Simulation summary

[CHGNet 0.3.0 (machine-learned potential)] CuO [P42/mmc], +2.4% uniaxial strain along [001], other dimensions held: lowest optical phonon at the zone centre (negative if imaginary) = 120.7 cm⁻¹
[PET-OMat-S (machine-learned potential)] L10 iron palladium, at 2.5 gigapascals: lowest optical phonon at the zone centre (negative if imaginary) = 200.6 cm⁻¹
[PET-OMat-S+D3(BJ) (machine-learned potential)] cinnabar-type HgSe [P3221]: lowest optical phonon at the zone centre (negative if imaginary) = 30.95 cm⁻¹
[GFN1-xTB (tight binding)] MoSSe, sheet, +1.2% uniaxial strain along a shortest lattice vector: lowest optical phonon at the zone centre (negative if imaginary) = 172.3 cm⁻¹
[DFT-r2SCAN] zinc indium sulfide, isolated sheet, biaxially strained in plane by +2.4%: lowest optical phonon at the zone centre (negative if imaginary) = 22.57 cm⁻¹
[DFT-r2SCAN] ordered Sn0.5Si0.5O2 [F-43m]: lowest optical phonon at the zone centre (negative if imaginary) = -115.3 cm⁻¹
[Stillinger-Weber (force field)] ordered ZnSe0.5Te0.5 [P3m1], biaxial ε∥ = +3%, (0001) plane: lowest optical phonon at the zone centre (negative if imaginary) = 75.46 cm⁻¹
[PBEsol+D3(BJ)-ATM] thorium dioxide [Fm-3m], biaxial ε∥ = -1%, (001) plane: lowest optical phonon at the zone centre (negative if imaginary) = 301.9 cm⁻¹, mean electronic relative permittivity = 4.928, long-wavelength refractive index (mean over directions) = 2.220, birefringence (extraordinary less ordinary index) = 0.019; vs measured: unstrained ThO2 (Fm-3m): electronic permittivity 4.7 (295 K, infrared ellipsometry), refractive index 2.105 (at 589.3 nm, quoted from Ellis and Lindstrom)
[DFT-PBE] PbGeC2 [P-4m2], +2% uniaxial strain along [110], other dimensions held: lowest optical phonon at the zone centre (negative if imaginary) = 128.0 cm⁻¹
[DFT-PBE] nickel monoaluminide [R-3m], biaxial ε∥ = +1.6%, (0001) plane: lowest optical phonon at the zone centre (negative if imaginary) = 191.9 cm⁻¹
[PET-OMat-S (machine-learned potential)] HfBiCl, sheet, +1% biaxial strain in its plane: lowest optical phonon at the zone centre (negative if imaginary) = 36.89 cm⁻¹
[PET-OMat-S (machine-learned potential)] Sc3InN4 [P-43m]: lowest optical phonon at the zone centre (negative if imaginary) = 153.3 cm⁻¹
[SevenNet-0 (machine-learned potential)] ordered Ba0.5Sr0.5RuO3 [Imm2]: lowest optical phonon at the zone centre (negative if imaginary) = 48.04 cm⁻¹
[MACE-MPA-0 (machine-learned potential)] BaAl2ZrO6 [R32]: lowest optical phonon at the zone centre (negative if imaginary) = -249.5 cm⁻¹
[DFT-PBEsol] barium disulfide [I4/mmm]: lowest optical phonon at the zone centre (negative if imaginary) = 45.14 cm⁻¹
[GFN1-xTB (tight binding)] ordered Si0.625Ge0.375 [P-43m], uniaxially strained by -2.25% along [110], zero transverse strain: lowest optical phonon at the zone centre (negative if imaginary) = 73.85 cm⁻¹
[DFT-PBE] ordered AlAs0.5P0.5 [P-4m2], -1% [110] uniaxial strain: lowest optical phonon at the zone centre (negative if imaginary) = 119.9 cm⁻¹, mean electronic relative permittivity = 8.789
[GFN1-xTB (tight binding)] ordered Ga0.5Al0.5P [P3m1]: lowest optical phonon at the zone centre (negative if imaginary) = 82.21 cm⁻¹
[DFT-r2SCAN] rosiaite (lead metaantimonate): lowest optical phonon at the zone centre (negative if imaginary) = 73.70 cm⁻¹, mean electronic relative permittivity = 4.079, long-wavelength refractive index (mean over directions) = 2.020; vs measured: refractive index 1.92 (at 589 nm, along c, immersion in Cargille liquids)
[DFT-PBE] zinc-blende ZnS [F-43m], biaxial ε∥ = +2%, (111) plane: lowest optical phonon at the zone centre (negative if imaginary) = 242.1 cm⁻¹, mean electronic relative permittivity = 5.965, long-wavelength refractive index (mean over directions) = 2.442; vs measured: unstrained ZnS (F-43m): refractive index 2.3624 (polycrystal, at 600 nm, 295 K); unstrained ZnS (zincblende, F-43m): electronic permittivity 5.14
[revPBE+D3(BJ)] magnesium germanium nitride [R3m]: lowest optical phonon at the zone centre (negative if imaginary) = 143.8 cm⁻¹
[MACE-MPA-0 (machine-learned potential)] YScN2 [P4/mmm]: lowest optical phonon at the zone centre (negative if imaginary) = -81.59 cm⁻¹
[PET-MAD-S 1.6 (machine-learned potential)] wurtzite indium phosphide [P6_3mc], at 0.5 gigapascals: lowest optical phonon at the zone centre (negative if imaginary) = 53.14 cm⁻¹
[DFT-PBE] lithium nitrate [R-3c]: lowest optical phonon at the zone centre (negative if imaginary) = 114.7 cm⁻¹, mean electronic relative permittivity = 2.602, long-wavelength refractive index (mean over directions) = 1.613, birefringence (extraordinary less ordinary index) = -0.276; vs measured: refractive index 1.435 (trigonal, at 589 nm, least principal value)
[DFT-PBEsol] InAl2As3 [P3m1], +2.4% [0001] uniaxial strain: lowest optical phonon at the zone centre (negative if imaginary) = 47.80 cm⁻¹
[rigid-ion Morse (force field)] h-MgO [P63/mmc], -2.4% biaxial strain in the (11-20) plane, other dimensions held: lowest optical phonon at the zone centre (negative if imaginary) = 257.8 cm⁻¹
[DFT-PBEsol] Sr2TiPbO6 [Fm-3m], cell parameters taken from Ba2TiPbO6: lowest optical phonon at the zone centre (negative if imaginary) = -160.6 cm⁻¹, mean electronic relative permittivity = 5.875
[PET-OMat-S (machine-learned potential)] Li2PdO2 [Immm]: lowest optical phonon at the zone centre (negative if imaginary) = 208.0 cm⁻¹
[SevenNet-l3i5 (machine-learned potential)] CoCu5Sn6 [R-3]: lowest optical phonon at the zone centre (negative if imaginary) = 48.15 cm⁻¹
[GFN1-xTB (tight binding)] Mo4S6SeTe [P3m1] (remark: doubtful: it relaxed to a cell whose proportions differ from the given one's by over 8%): lowest optical phonon at the zone centre (negative if imaginary) = 13.60 cm⁻¹
[SevenNet-l3i5 (machine-learned potential)] ordered NaIn0.5Al0.5 [F-43m]: lowest optical phonon at the zone centre (negative if imaginary) = 118.8 cm⁻¹
[MACE-MPA-0 (machine-learned potential)] ordered Ga0.5Al0.5Sb [P3m1], biaxial ε∥ = +1%, (11-20) plane: lowest optical phonon at the zone centre (negative if imaginary) = 51.08 cm⁻¹